Calculated properties

Q: What does HSE06 give for delafossite AgInO2 (R-3m)?
A: The length of lattice vector a is 3.296 angstrom, the c lattice constant is 18.89 angstrom, the density ρ is 7.141 g cm⁻³, the mean nearest-neighbor separation is 2.107 angstrom and the In–neighbour distance averaged over the 6 closest atoms is 2.181 angstrom.
Experimentally, it has a = 3.276, c = 18.875 Å (3-layer polytype, powder X-ray diffraction).

Task: estimate the r²SCAN+D3(BJ) result for MoReS3Te (#156).
Answer: length of lattice vector a 3.199 angstrom, c lattice constant 12.96 angstrom, density ρ 7.312 g cm⁻³ and mean nearest-neighbor separation 2.451 angstrom

Q: What does r2SCAN give for FrAgCu2Se2 (#12) (+1% (010) biaxial strain)?
A: The length of lattice vector a is 10.03 angstrom, the b lattice parameter is 5.309 angstrom, the c lattice constant is 7.356 angstrom, the density ρ is 5.223 g cm⁻³, the mean nearest-neighbor separation is 2.564 angstrom and the min. Se–1NN distance is 2.278 angstrom.

Task: estimate the PBEsol result for Ga3AlAs2Sb2 (#160).
Answer: length of lattice vector a 4.179 angstrom, c lattice constant 40.85 angstrom, density ρ 5.076 g cm⁻³, mean nearest-neighbor separation 2.519 angstrom, min. Ga–1NN distance 2.460 angstrom and longest Ga–neighbour distance in the first coordination sphere 2.651 angstrom

Task: estimate the r2SCAN result for PdSe2F (C2221) (+2% uniaxial strain along [100]).
Answer: length of lattice vector a 6.688 angstrom, b lattice parameter 7.814 angstrom, c lattice constant 5.878 angstrom, density ρ 6.127 g cm⁻³, mean nearest-neighbor separation 2.226 angstrom and min. Se–1NN distance 2.263 angstrom

Task: estimate the HSE06 result for CsScCdF6 (#149).
Answer: length of lattice vector a 5.848 angstrom, density ρ 3.578 g cm⁻³ and mean nearest-neighbor separation 2.166 angstrom

Task: estimate the r2SCAN result for Zr2B (#166).
Answer: length of lattice vector a 3.204 angstrom, c lattice constant 34.46 angstrom, density ρ 6.283 g cm⁻³ and mean nearest-neighbor separation 2.504 angstrom

Q: What does PBEsol give for Fe3Sn (#71)?
A: The length of lattice vector a is 4.181 angstrom, the b lattice parameter is 4.182 angstrom, the c lattice constant is 5.917 angstrom, the density ρ is 9.188 g cm⁻³, the mean nearest-neighbor separation is 2.561 angstrom and the Sn–neighbour distance averaged over the 8 closest atoms is 2.561 angstrom.

Q: What does r2SCAN give for Cu2GeSSe2 (Imm2)?
A: The length of lattice vector a is 3.915 angstrom, the b lattice parameter is 11.57 angstrom, the c lattice constant is 5.416 angstrom, the density ρ is 5.275 g cm⁻³ and the mean nearest-neighbor separation is 2.316 angstrom.

Q: What does PBEsol give for Au4Zr2Se3S3 (#8) (remark: doubtful)?
A: The length of lattice vector a is 18.80 angstrom.

Task: estimate the r2SCAN result for TiAuB (#164).
Answer: length of lattice vector a 3.035 angstrom, c lattice constant 9.804 angstrom, density ρ 10.85 g cm⁻³ and mean nearest-neighbor separation 2.285 angstrom

Q: What does r2SCAN give for HfCo2Ag (P4/mmm)?
A: The length of lattice vector a is 4.006 angstrom, the c lattice constant is 3.524 angstrom, the density ρ is 11.87 g cm⁻³, the mean nearest-neighbor separation is 2.668 angstrom and the Ag–neighbour distance averaged over the 12 closest atoms is 2.723 angstrom.